DFT results

When BiSc3(BO3)4 (space group R32, rhombohedral) is calculated with HSE06, the computed band gap is 5.23 eV.

When Mg8InTe6Se3 (space group P1, triclinic) is calculated with HSEsol, the computed band gap is 1.11 eV.

We ran r2SCAN+rVV10 on mitrofanovite Pt3Te4 and found that its computed band gap is 0.00 eV. Measurements on Pt3Te4 (R-3m) find a band gap of 0 eV (trigonal layered mitrofanovite, metallic, no gap).

We ran DD-r2SCANH with spin-orbit coupling on Ge3MoTe3O2F16 (space group C2, monoclinic) and found that its computed band gap is 3.67 eV.

When Ca3HfP2Se2 (space group R-3m, rhombohedral) is calculated with evGW0, the computed band gap is 0.85 eV.

We ran DD-r2SCANH with spin-orbit coupling on Na2CuAs (space group Cmcm, orthorhombic) and found that its computed band gap is 1.37 eV.

We ran HSE06 on AgMgGe22O46 (space group P-1, triclinic) and found that its computed band gap is 2.19 eV.

We ran HSE06 on SrCa3Se4 (space group Pm-3m) and found that its computed band gap is 2.99 eV.